crystal & symmetry & functional & V/N [Å3/atom] & measured \\
\hline
La3Mg2In4 & C2/m & DFT (r2SCAN) & 28.8 & - \\
Ti4GeSiN2 & P-6m2 & DFT (r2SCAN) & 12.5 & - \\
Ba$_2$Np$_3$Se$_8$ & C2/m & r2SCAN+rVV10 & 34.2 & - \\
La$_4$Ag & I4/m & DFT (r2SCAN) & 34.2 & - \\
In5Sb & Cmmm & DFT (r2SCAN) & 27.4 & - \\
KLuSiS4 & P21 & DFT (r2SCAN) & 24.2 & - \\
K$_2$PaPo$_3$ & C2/m & r2SCAN+rVV10 & 40.2 & - \\
K$_2$PuCl$_6$ & P-1 & r2SCAN+rVV10 & 29.2 & K2PuCl6 (C2/m): volume 31.14 Å³/atom (diffraction) \\
SrTiAsF & P4/nmm & DFT (r2SCAN) & 19.8 & - \\
Ca$_6$CuZn$_2$ & Immm & DFT (r2SCAN) & 30.5 & - \\
C$_{20}$H$_{28}$CuNa$_2$O$_{26}$ & C2/m & r2SCAN+rVV10 & 9.2 & - \\
RbK2Tb(PO4)2 & P-3m1 & DFT (r2SCAN) & 15.4 & - \\
Sc$_2$Hf$_2$N$_3$ & C2/m & DFT (r2SCAN) & 13.2 & - \\
Rb3Na2AuSb2 & R-3m & r2SCAN+rVV10 & 33.5 & - \\
La$_2$Pt$_2$Cu & C2/m & DFT (r2SCAN) & 23.2 & - \\
Ti$_6$NbIn$_5$ & Cmmm & DFT (r2SCAN) & 18.9 & - \\
NaTiGe(PO4)3 & R-3 & DFT (r2SCAN) & 12.0 & - \\
MgIn$_6$Ga & P4/mmm & DFT (r2SCAN) & 24.3 & - \\
CuMg$_5$Cl$_{12}$ & C2/m & r2SCAN+U+rVV10 & 21.8 & - \\
V$_4$Cr$_2$C$_3$As$_3$ & C2/c & DFT (r2SCAN) & 11.8 & - \\
MnRu$_5$Al$_6$ & Immm & DFT (r2SCAN) & 13.4 & - \\
La$_3$Mg$_4$Ni$_4$ & Immm & DFT (r2SCAN) & 21.0 & - \\
Os$_2$OF$_8$ & C2/m & r2SCAN+rVV10 & 14.5 & - \\
Ba$_6$N$_3$HBr$_2$ & P-3m1 & r2SCAN+rVV10 & 27.0 & - \\
CrAuSn$_4$ & P4/mcc & DFT (r2SCAN) & 22.6 & - \\
Y$_8$C$_3$NS$_4$ & R-3m & DFT (r2SCAN) & 18.6 & - \\
ZnIn9Bi2 & P4/mmm & DFT (r2SCAN) & 26.8 & - \\
L12 LiAu$_3$ & - & DFT (r2SCAN) & 16.3 & volume 15.68 Å³/atom (diffraction) \\
NpPd$_2$Ge$_2$ & I4/mmm & DFT (r2SCAN) & 18.7 & - \\
SrIn(PO$_4$)$_2$ & C2/m & DFT (r2SCAN) & 13.8 & - \\
Ca$_2$Pd$_{21}$Si$_6$ & Fm-3m & DFT (r2SCAN) & 15.5 & - \\
La$_2$SbN & Pnma & r2SCAN+rVV10 & 27.4 & - \\